Formula & Symmetry & Case & Functional & Remark & Highest-frequency Γ mode without LO–TO splitting [1/cm] & measured \\
\hline
tetragonal Hf2PbSrO6 & P4/mmm & - & MACE-MPA-0 (machine-learned potential) & without LO-TO splitting & 769 & - \\
SrCaTi2O6 & I4mm & - & DFT (PBE) & without LO-TO splitting & 820 & - \\
tetragonal LiTlI2 & P4/mmm & - & DFT (PBEsol) & without LO-TO splitting & 143 & - \\
orthorhombic Re2ScSiC & Cmcm & - & DFT (PBE) & without LO-TO splitting & 947 & - \\
lanarkite (Pb2SO5) & - & - & DFT (r2SCAN) & without LO-TO splitting & 1092 & - \\
B2 RuZr & Pm-3m & - & DFT (PBE) & without LO-TO splitting & 181 & - \\
NaTl-type CdLi & Fd-3m & - & DFT-LDA & without LO-TO splitting & 375 & - \\
PbGeSeTe & P4/mmm & - & PET-OMat-S (machine-learned potential) & without LO-TO splitting & 96 & - \\
BaSr2O3 & P-3m1 & - & SevenNet-l3i5 (machine-learned potential) & without LO-TO splitting & 397 & - \\
orthorhombic B2NP & Cmm2 & at 4.5 GPa & PBE+D3(BJ) & without LO-TO splitting & 1258 & - \\
2H-tungsten diselenide & - & +2% uniaxial strain along [11-20] & CHGNet 0.3.0+D3(BJ) (machine-learned potential) & without LO-TO splitting & 284 & unstrained WSe2 (P63/mmc): highest zone-centre phonon 310 cm⁻¹ (resonant Raman scattering) \\
K3Ta2NbSe9 & P4/mmm & - & DFT (PBEsol) & without LO-TO splitting & 243 & - \\
hexagonal NiCu2Se3 & P-6m2 & - & MACE-MPA-0 (machine-learned potential) & without LO-TO splitting & 252 & - \\
orthorhombic NbPb2YO6 & Amm2 & - & MACE-MPA-0 (machine-learned potential) & without LO-TO splitting & 732 & - \\
Al5P2As3 & R3m & - & GFN1-xTB (tight binding) & without LO-TO splitting & 428 & - \\
orthorhombic Ru2NF2Cl & Pmmm & - & SevenNet-0 (machine-learned potential) & doubtful: it relaxed to a cell whose proportions differ from the given one's by over 8%; without LO-TO splitting & 502 & - \\
TiSnSe4 & - & sheet, -0.75% biaxial strain in its plane & DFT-LDA & without LO-TO splitting & 278 & - \\
HfZrS2Se2 & P-3m1 & - & PBE+D3(BJ) & without LO-TO splitting & 317 & - \\
rhombohedral ordered Si0.5Ge0.5 & R-3m & - & DFT (PBE) & without LO-TO splitting & 457 & Si0.5Ge0.5 (diamond-type random alloy, Fd-3m): highest zone-centre phonon 490 cm⁻¹ (film, 300 K, Raman scattering) \\
tetragonal AlIn2As3 & I-4m2 & -3.6% biaxial strain in the (110) plane, other dimensions held & DFT (r2SCAN) & without LO-TO splitting & 370 & - \\
2H-silicon carbide & P6_3mc & -1.5% biaxial strain in the (0001) plane & PET-OMat-S (machine-learned potential) & without LO-TO splitting & 819 & unstrained SiC (3-layer polytype, F-43m): highest zone-centre phonon 795 cm⁻¹ (Raman) \\
AsGa3N4 & P3m1 & - & GFN1-xTB (tight binding) & without LO-TO splitting & 544 & - \\
WMoS2Se2 & P3m1 & -2% biaxial strain in the (0001) plane & PBE+D3(BJ) & without LO-TO splitting & 446 & - \\
tetragonal Ni12Fe3Mn & P4/mmm & - & SevenNet-0 (machine-learned potential) & without LO-TO splitting & 292 & - \\